Computed values

An atomically thin sheet of PtTe2 was studied in DFT (PBE), where its calculated band gap equals 0.74 eV.

Cd2InAl3O8 in Cm (+3% biaxial strain in the (001) plane) was studied in DFT (PBEsol), where its mean electron effective mass equals 0.25 electron masses.

Within AM05, ZnSiO3 in C2/m (-2.25% uniaxial strain along [010]) is found to have a mean electron effective mass of 0.34 electron masses.

cubic Rb2SnBr6 was studied in LAK, where its calculated smallest direct gap equals 1.799 eV.

Within DFT (PBE), LiTiCo6C2 in P4/mmm is found to have a density of states within about 0.2 eV of the Fermi level of 0.613 states/eV per atom, a spin polarisation near the Fermi level of -49.95 % and a largest spin moment on one atom of 0.607 μB.

Within DFT (PBEsol), HfTiN2 in C2/m (+4.5% biaxial strain in the (100) plane) is found to have a longest distance from Ti to its first shell of neighbours of 2.321 Å and a strain normal to the (100) plane of -3.169 %.

Cs2CaH2Cl2 in P4/mmm (on the lattice of Rb2CaH2Cl2) was studied in hybrid DFT (HSE06), where its calculated smallest direct gap equals 5.136 eV.

In the lab, unstrained Ga0.5In0.5Sb (alloy, F-43m) shows a band gap of 0.34 eV. Within PBEsol+D3(BJ), CuPt-ordered InGaSb2 (+1% biaxial strain in the (0001) plane) is found to have a calculated band gap of 0.00 eV.

Within DFT (PBEsol), B2NP in P3m1 is found to have a shear modulus (Hill average) of 190.8 GPa, a Young's modulus (Hill average) of 445.2 GPa, an elastic constant C11 of 461.2 GPa, an elastic constant C13 of 62.90 GPa, an elastic constant C33 of 664.4 GPa and an elastic constant C44 of 167.2 GPa.

anti-K2NiF4-type Ca4As2O was studied in HSE06@PBE, where its calculated smallest direct gap equals 2.416 eV.

NaZn3Al in P6/mmm was studied in DFT (r2SCAN), where its density equals 4.676 g/cm³, its mean distance to the nearest neighbour equals 2.641 Å, its lattice constant a equals 5.515 Å, its lattice constant c equals 6.635 Å and its mean distance from the Zn site to its 2 nearest neighbours equals 2.554 Å.

MgYLuGe2 in Cmmm was studied in DFT (r2SCAN) (remark: doubtful: it includes the strain energy of another functional's geometry), where its formation energy equals -0.84 eV per atom.

ScCu2AlO4 in P-3m1 was studied in DFT (PBEsol), where its bulk modulus equals 160 GPa.

In the lab, CaPd2 (Fd-3m) shows a = 7.652 Å (C15). Within DFT (PBEsol), C15 CaPd2 in Fd-3m is found to have a density of 7.633 g/cm³, a mean distance to the nearest neighbour of 2.844 Å, a lattice constant a of 7.607 Å and a mean distance from the Pd site to its 6 nearest neighbours of 2.690 Å.

As measured, ZnTe (P63mc) has a band gap of 2.3 eV (nanostructure, micro-photoluminescence of single nanowires at room temperature). wurtzite ZnTe was studied in DFT (PBEsol), where its calculated band gap equals 1.29 eV.

As measured, YMnO3 (hexagonal, P63cm) has a saturation moment per atom of 0.04 μB (in a saturating field, average per Mn over oxygen-deficient strained film on Al2O3 with coexisting ferromagnetic and antiferromagnetic regions, SQUID magnetometry). paraelectric hexagonal YMnO3 in P63/mmc was studied in DFT (LDA), where its net magnetic moment equals 0.80 μB per atom.

Within MACE-MPA-0 (machine-learned potential), GaAl2As3 in Cmcm (at 6 GPa) is found to have a volume of 20.8 Å³ per atom.

ZnNi2O4 in Imma (-1.5% uniaxial strain along [100]) was studied in MACE-MPA-0 (machine-learned potential) (remark: doubtful), where its volume equals 10.3 Å³ per atom.

In the lab, unstrained BN (zincblende, F-43m) shows an electronic permittivity of 4.5. wurtzite BN (-1.5% uniaxial strain along [0001]) was studied in DFT (r2SCAN), where its lowest optical phonon at the zone centre (negative if imaginary) equals 489.0 cm⁻¹ and its mean electronic relative permittivity equals 4.446.

As measured, InSb (F-43m) has a = 6.48 Å (300 K) and a density of 5.78 g/cm³ (300 K). Within DFT (PBE), zinc-blende InSb in F-43m is found to have a lattice constant a of 6.628 Å, a density of 5.396 g/cm³ and a mean distance to the nearest neighbour of 2.870 Å.

Experimentally, Nb2O5 (C2/c) has a volume of 11.91 Å³/atom (diffraction). Within DFT (PBE), Nb2O5 in I4/mmm is found to have a volume of 19.3 Å³ per atom.

Within DFT (LDA), SnPtS4 in P2/m (-2.25% biaxial strain in the (001) plane) is found to have a lowest optical phonon at the zone centre (negative if imaginary) of 105.2 cm⁻¹.

Within DFT (PBEsol), Zr2CN in P4/mmm (+1.5% uniaxial strain along [100]) is found to have a lattice constant c of 4.598 Å, a density of 7.003 g/cm³, a mean distance to the nearest neighbour of 2.299 Å, a shortest distance from Zr to its first shell of neighbours of 2.299 Å, a longest distance from Zr to its first shell of neighbours of 2.319 Å and a mean transverse strain of -0.332 %.

Within SevenNet-0 (machine-learned potential), WReSSe3 in P3m1 (remark: doubtful: it includes the strain energy of another functional's geometry) is found to have a formation energy of -0.40 eV per atom.